Computed values

LDA gives the (100) surface of BaNi2P2 [I4/mmm] (4.0 Å film) a computed band-gap energy of 0.00 eV. As measured, bulk BaNi2P2 (I4/mmm) has a band gap of 0 eV (a metal, no gap).

PBEsol predicts that Rb2Au2IBr5 [P1] has a ρ of 5.409 g/cm^3, a ⟨dNN⟩ of 2.689 angstrom, a cell parameter a of 7.378 angstrom, a b lattice parameter of 7.475 angstrom and a cell length c of 8.058 angstrom.

PBE gives a neutral vacancy on the palladium sublattice (VPd) in PdAu [#166] (Pd-rich limit, 32-atom supercell) (remark: doubtful: it includes the strain energy of another functional's geometry) a ΔEf of 1.10 eV.

PBEsol predicts that a MgCdZnO3(11-20) slab [#156] (t_film = 9.3 Å) has a computed band-gap energy of 0.68 eV.

PBEsol gives a Pb5Se3Te2(100) slab [#12] (t_film = 12.7 Å) an IP of 4.83 eV.

PET-OMat-S (machine-learned potential) gives In substituting for Ge in GeSiC2 [P-4m2] (1 in 8) an energy of substitution of 2.41 eV.

PBEsol gives a Na3AlGeSe(010) slab [#46] (t_film = 20.6 Å) an electron affinity (EA) of 2.18 eV.

MACE-MPA-0+D3(BJ) (machine-learned potential) gives 1T-HfSe2 an average volume per atom of 23.9 A^3/atom.

PBEsol predicts that lithium on the zinc site (LiZn) in MgZnTe2 [#160] (1 of 7 replaced) has an energy of substitution of 0.03 eV.

PBEsol predicts that the (101) surface of PtS [P42/mmc] (12.2 Å film) (remark: doubtful: it includes the strain energy of another functional's geometry) has a surface energy of 0.93 J/m^2.

PBEsol gives neutral antisite mercury on the selenium sublattice (HgSe) in CdHgSeTe [#156] (36-atom supercell, referenced to the pure elements) a ΔEf of 2.54 eV.

PBE predicts that a L10 MgIn(110) slab (t_film = 13.9 Å) has a density of states within about 0.2 eV of the Fermi energy of 0.482 states/eV per atom.